* AlSi2B4O5N4(OH) [P1]: G0W0 with the Bethe-Salpeter equation (from r2SCAN) (remark: estimated for the indirect exciton, with the direct one at 5.81 eV) calculated optical band gap (G0W0-BSE) 5.04 eV
* Dy4O5Se [P-3m1]: G0W0 with the Bethe-Salpeter equation (from r2SCAN) (remark: estimated for the indirect exciton, with the direct one at 3.87 eV; 4f levels left out) calculated optical band gap (G0W0-BSE) 3.79 eV
* barium aluminum tantalate (Ba2AlTaO6) [Fm-3m]: G0W0 with the Bethe-Salpeter equation (from r2SCAN) calculated optical band gap (G0W0-BSE) 4.94 eV, lowest direct excitonic transition energy from G₀W₀ and the Bethe–Salpeter equation 4.94 eV, calculated binding energy of the exciton associated with the optical gap 0.85 eV
* CsYCdSe3 [Cmcm]: G0W0 with the Wannier-Mott model (from r2SCAN) (remark: with the binding by the Wannier-Mott model) calculated optical band gap (G0W0-BSE) 3.62 eV [measured: optical gap = 2.54 eV (for light along the 11.1 Å axis, at an unstated temperature, by optical absorption, on a single crystal)]
* Cs(H2S)(SeH) [Cm]: G0W0 with the Bethe-Salpeter equation (from r2SCAN) calculated optical band gap (G0W0-BSE) 4.37 eV, lowest direct excitonic transition energy from G₀W₀ and the Bethe–Salpeter equation 4.39 eV, calculated binding energy of the exciton associated with the optical gap 1.17 eV
* boron monoselenide (BSe) [P63mc]: G0W0 with the Wannier-Mott model (from r2SCAN) (remark: estimated for the indirect exciton, with the direct one at 3.90 eV, and with the binding by the Wannier-Mott model) calculated optical band gap (G0W0-BSE) 2.84 eV
* lanthanum orthotellurate (La2TeO6) [P321]: G0W0 with the Bethe-Salpeter equation (from r2SCAN) calculated optical band gap (G0W0-BSE) 4.99 eV, lowest direct excitonic transition energy from G₀W₀ and the Bethe–Salpeter equation 4.99 eV, calculated binding energy of the exciton associated with the optical gap 0.56 eV [measured: La2TeO6 (P212121): band gap = 4.3 eV (powder, diffuse reflectance)]
* Mg3Si4H4Br6 [P-3m1]: G0W0 with the Bethe-Salpeter equation (from r2SCAN) (remark: estimated for the indirect exciton, with the direct one at 3.57 eV) calculated optical band gap (G0W0-BSE) 3.28 eV